Crystal  Space group  Case  Theory  Remark  Result  experiment
trigonal Mg3Cd3S5Se  P3m1, #156  -  TASK  -  calculated Eg 3.3 eV  -
tetragonal Ba2Sc2O5  P4/mmm, #123  pressure: 9 GPa  hybrid DFT (HSE06)  -  calculated direct band gap 3.039 eV  -
cubic HfRuRhGa  F-43m, #216  (001) plane strained biaxially by +1.5%  DFT-PBEsol  -  electronic DOS in a window of about ±0.2 eV centered on the Fermi energy 0.106 states/eV per atom; energy difference ΔE with respect to the unstrained lattice 7.620 meV/atom; mean in-plane stress (negative in compression) 5.433 GPa  -
monoclinic Ba2SrCaS4  P2/m, #10  -  DFT (r2SCAN)  -  static εr 13  -
Ga2Al2N3P  Cm  -  BLYP  -  electronic DOS in a window of about ±0.2 eV centered on the Fermi energy 0.031 states/eV per atom  -
tetragonal PbVO2H  P4/mmm, #123  -  r2SCAN+rVV10  not the ground state  average volume per atom 11 Å³ per atom  -
Ta2AlC MAX phase  P6_3/mmc, #194  (10-10) plane strained biaxially by -1.2%  hybrid DFT (HSE06)  -  average volume per atom 14 Å³ per atom  -
Cs3Ag2Cl  P4/mmm  -  rev-vdW-DF2  -  enthalpy of formation -0.7 eV/atom  -
trigonal In2AlP2Sb  P-3m1, #164  -  r2SCAN+rVV10  -  electronic DOS in a window of about ±0.2 eV centered on the Fermi energy 0.345 states/eV per atom  -
rhombohedral Al2Te3  R-3m, #166  -  DFT (LDA)  without LO-TO splitting  highest optical phonon frequency at Γ 317 cm⁻¹  -
orthorhombic SrAg2GaZn  Imm2, #44  -  DFT-PBEsol  -  bulk elastic modulus 62 GPa  -
ilmenite-type MgGeO3  R-3, #148  -  hybrid DFT (HSE06)  -  average volume per atom 10 Å³ per atom  volume 9.67 Å³/atom (diffraction)
monoclinic PbC2Si5  Cm, #8  -  DFT-PBEsol  -  enthalpy of formation 0.4 eV/atom  -
orthorhombic TaTiSi2  Amm2, #38  -  PET-MAD-S 1.6 (machine-learned potential)  -  enthalpy of formation -0.7 eV/atom  -
tetragonal CuFePtNi3  P4mm, #99  -  DFT (r2SCAN)  -  average volume per atom 12 Å³ per atom  -
Mg2BeO3  Cc  -  DFT-PBEsol  -  G_VRH 59.35 GPa; Hill Young's modulus EH 156.3 GPa; Poisson's ratio (Hill) 0.317; polycrystalline longitudinal sound velocity 8.703 km s⁻¹; polycrystalline shear wave velocity 4.505 km s⁻¹  -
tetragonal Mg3Cu2In  P4/mmm, #123  -  SG4  -  average volume per atom 18 Å³ per atom  -
tetragonal Rb2MnSnS4  I-42m, #121  -  DFT (r2SCAN)  -  enthalpy of formation -1.1 eV/atom  -
Zn2Sn2SSe2Te  Pmm2  -  PET-MAD-S 1.6 (machine-learned potential)  -  enthalpy of formation -0.4 eV/atom  -
monoclinic LiAgAl2TeSe3  Cm, #8  -  hybrid DFT (HSE06)  -  average volume per atom 25 Å³ per atom  -
hexagonal HgP2  P6_3/mmc, #194  pressure: 2 GPa  vdW-DF  doubtful: it relaxed to a cell whose proportions differ from the given one's by over 8%  electronic DOS in a window of about ±0.2 eV centered on the Fermi energy 0.118 states/eV per atom  -
trigonal Cs2ZrCl6  P-3m1, #164  +1% uniaxial strain parallel to [1-100]  MS1  -  energy difference ΔE with respect to the unstrained lattice 0.122 meV/atom; uniaxial normal stress (compression negative) 0.200 GPa  -
trigonal BiSBr  P3m1, #156  -  rev-vdW-DF2  without LO-TO splitting  highest optical phonon frequency at Γ 250 cm⁻¹  BiSBr (Pnma): highest zone-centre phonon 286.7 cm⁻¹ (Raman spectroscopy)
tetragonal LaFeGe3  I4mm, #107  (001) plane strained biaxially by -2.25%  SevenNet-0 (machine-learned potential)  without LO-TO splitting  highest optical phonon frequency at Γ 272 cm⁻¹  -
ScAgPtZn  F-43m  on the lattice of ScRhPtZn  LAK  -  electronic DOS in a window of about ±0.2 eV centered on the Fermi energy 0.466 states/eV per atom; average Fermi velocity 6.760 10⁵ m/s  -
LiGaSe2  I-42d  -  HISS  -  bulk elastic modulus 42 GPa  -
tetragonal Zr2PdSb3  P-4m2, #115  -  HISS  -  calculated Eg 0.0 eV  -
ScSnO2  R-3m  -  HISS+SOC  -  electronic DOS in a window of about ±0.2 eV centered on the Fermi energy 0.101 states/eV per atom  -
ScAgSeTe  R-3m  -  DFT-PBEsol  doubtful  conduction-band effective mass 0.73 m_e  -
cubic MgHfPtZn  F-43m, #216  (001) biaxial strain, ε∥ = +1.5%, ε⊥ = 0  TM  -  electronic DOS in a window of about ±0.2 eV centered on the Fermi energy 0.456 states/eV per atom; average Fermi velocity 4.287 10⁵ m/s; energy difference ΔE with respect to the unstrained lattice 6.525 meV/atom; mean in-plane stress (negative in compression) 4.245 GPa  -
tetragonal Zn2GeTe4  I-42m, #121  -  DFT-PBEsol  -  average volume per atom 30 Å³ per atom  -
trigonal Sr3STe2  P-3m1, #164  -  DFT-PBEsol  -  average volume per atom 33 Å³ per atom  -